Simulation summary

PBEsol run on Al₅P₃As₂ (R3m, #160) finished: calculated smallest valence-to-conduction band gap at the same k-point = 2.049 eV
HSE06@PBE run on CdInAlO₄ (Imma, #74), biaxial ε_∥ = +2.4%, (001) plane finished: calculated smallest valence-to-conduction band gap at the same k-point = 2.661 eV
PBE run on In₂Al₂PAs₃ (Pmm2, #25) finished: calculated smallest valence-to-conduction band gap at the same k-point = 0.638 eV
HSE06+D3(BJ) run on MgZnO₂ (R3̄m, #166) finished: calculated smallest valence-to-conduction band gap at the same k-point = 4.050 eV [experiment: MgZnO2 (alloy, P63mc): band gap 4.5 eV (film)]
GW (G0W0@PBE) run on GaB₂N₂P (P3m1, #156) finished: calculated smallest valence-to-conduction band gap at the same k-point = 2.426 eV
HSE06 run on Hg3Zn3SeTe5 (P3m1), +1% biaxial strain in the (0001) plane finished: calculated smallest valence-to-conduction band gap at the same k-point = 0.551 eV
PBE run on HfTi3O8 (P2), +1.5% biaxial strain in the (001) plane finished: calculated smallest valence-to-conduction band gap at the same k-point = 2.668 eV
PBEsol run on HfO2 (Pca21), -1.5% biaxial strain in the (001) plane finished: calculated smallest valence-to-conduction band gap at the same k-point = 4.477 eV [experiment: unstrained HfO2 (monoclinic, P21/c): smallest direct gap 5.61 eV (powder, 300 K, diffuse reflectance)]
PBE0@PBE run on SnGeO₄ (Pmn2₁, #31), uniaxial strain ∥ [100]: +1% finished: calculated smallest valence-to-conduction band gap at the same k-point = 3.440 eV
HSE06@PBE run on ZnO (zinc oxide), uniaxial strain ∥ [112̄0]: +2% finished: calculated smallest valence-to-conduction band gap at the same k-point = 2.409 eV [experiment: unstrained ZnO (hexagonal, P63mc): band gap 3.35 eV]
PBE run on Zr₃Si₃N₈ (P6̄, #174) finished: calculated smallest valence-to-conduction band gap at the same k-point = 2.149 eV
GLLB-SC run on WSi₃O₈ (C2, #5), uniaxial strain ∥ [001]: -1% finished: calculated smallest valence-to-conduction band gap at the same k-point = 3.284 eV
GW (G0W0@PBE) run on fluorite titanium dioxide (Fm3̄m, #225) finished: calculated smallest valence-to-conduction band gap at the same k-point = 2.881 eV [experiment: TiO2 (anatase, I41/amd): smallest direct gap 3.5 eV]
PBE run on zinc-blende silicon carbide finished: calculated smallest valence-to-conduction band gap at the same k-point = 4.527 eV [experiment: smallest direct gap 6.0 eV (cubic, 300 K)]
HSE06+D3(BJ) run on alpha-gallium oxide (R3̄c, #167) finished: calculated smallest valence-to-conduction band gap at the same k-point = 4.344 eV [experiment: smallest direct gap 5.32 eV (corundum)]
SCAN run on YScInN3 (Imm2), -0.8% biaxial strain in the (001) plane finished: calculated smallest valence-to-conduction band gap at the same k-point = 1.873 eV
PBE run on GeSi₅N₈ (Pm, #6) finished: calculated smallest valence-to-conduction band gap at the same k-point = 4.075 eV
rSCAN run on SnSiC2 (P3m1) finished: calculated smallest valence-to-conduction band gap at the same k-point = 2.354 eV
optB88-vdW run on epsilon-indium monoselenide (P6̄m2, #187) (remark: doubtful: the gap is so narrow that the bands may be crossed or inverted) finished: calculated smallest valence-to-conduction band gap at the same k-point = 0.106 eV [experiment: band gap 1.31 eV (4 K, near-band-edge photoluminescence peak)]
GLLB-SC run on Al₂PSb (R3m, #160), biaxial ε_∥ = -1%, (101̄0) plane finished: calculated smallest valence-to-conduction band gap at the same k-point = 1.191 eV
HSE06@PBE run on BaSrHfSnO₆ (F4̄3m, #216), +1.5% strain along the [110] axis, no transverse cell relaxation finished: calculated smallest valence-to-conduction band gap at the same k-point = 5.724 eV
HSEsol run on SrTiO₃ (strontium titanate) (Amm2, #38) finished: calculated smallest valence-to-conduction band gap at the same k-point = 3.959 eV [experiment: SrTiO3 (cubic perovskite, Pm-3m): smallest direct gap 3.77 eV (single crystal, 300 K, spectroscopic ellipsometry)]
mBJ run on Li₂NbBiO₆ (R3, #146) finished: calculated smallest valence-to-conduction band gap at the same k-point = 2.503 eV
PBE0@PBE run on Cs₂SnGeCl₆ (P4/m, #83) finished: calculated smallest valence-to-conduction band gap at the same k-point = 1.879 eV
HSE06@PBE run on SiGe2N4 (P21/m), at 8 GPa finished: calculated smallest valence-to-conduction band gap at the same k-point = 4.902 eV
HSE06@PBE run on Cd₂Zn₂S₃Se (P3m1, #156), biaxial ε_∥ = -3%, (0001) plane finished: calculated smallest valence-to-conduction band gap at the same k-point = 1.513 eV
PBE0@PBE run on InAgP2O6 (C2) finished: calculated smallest valence-to-conduction band gap at the same k-point = 4.062 eV
LDA run on Sc3GaO6 (R3) finished: calculated smallest valence-to-conduction band gap at the same k-point = 4.298 eV
PBEsol run on Mg₂GeSiN₄ (Pc, #7) finished: calculated smallest valence-to-conduction band gap at the same k-point = 3.578 eV
PBE run on Ga₄AsP₃ (P4̄3m, #215) finished: calculated smallest valence-to-conduction band gap at the same k-point = 1.159 eV
PBE run on beta-silicon nitride, biaxial ε_∥ = +2%, (0001) plane finished: calculated smallest valence-to-conduction band gap at the same k-point = 4.370 eV [experiment: unstrained Si3N4 (γ, spinel, Fd-3m): band gap 5.05 eV]
HSEsol run on CuI (copper(I) iodide), ultrathin sheet, ΔL/L_0 = +3% along the in-plane direction orthogonal to a shortest lattice vector, other dimensions clamped finished: calculated smallest valence-to-conduction band gap at the same k-point = 3.351 eV